DFT results

Q: What does PBE give for CaCo2Si2 (I4/mmm)?
A: The mean atomic volume is 15.0 Å3/atom.

Task: estimate the r²SCAN result for Cs3TlPb4 (Cmcm).
Answer: mean atomic volume 50.6 Å3/atom

Task: estimate the PBE result for NbNiB2 (Pnma).
Answer: mean atomic volume 9.7 Å3/atom

Q: What does r²SCAN give for Ti3SbN (Cmcm)?
A: The mean atomic volume is 14.8 Å3/atom.

Q: What does r2SCAN+rVV10 give for Cs4Cu3(SeO3)4 (P-1)?
A: The mean atomic volume is 20.5 Å3/atom.

Task: estimate the PBE result for Sc3Hf (Pm-3m).
Answer: mean atomic volume 23.6 Å3/atom

Task: estimate the r²SCAN result for YbOBr (ytterbium oxybromide) (P4/nmm).
Answer: mean atomic volume 20.4 Å3/atom
When it is measured, the volume is 19.84 Å³/atom (diffraction).

Q: What does r2SCAN+rVV10 give for C3H4SeS (P-1)?
A: The mean atomic volume is 13.4 Å3/atom.

Task: estimate the r2SCAN+rVV10 result for LaBiOSe2 (R-3m).
Answer: mean atomic volume 24.9 Å3/atom

Q: What does r²SCAN give for K6MgSi8 (Pa-3)?
A: The mean atomic volume is 33.8 Å3/atom.

Q: What does r2SCAN+U give for MnFe2TcO6 (R3)?
A: The mean atomic volume is 10.6 Å3/atom.

Q: What does r²SCAN give for Rh3PS4 (Cc)?
A: The mean atomic volume is 15.7 Å3/atom.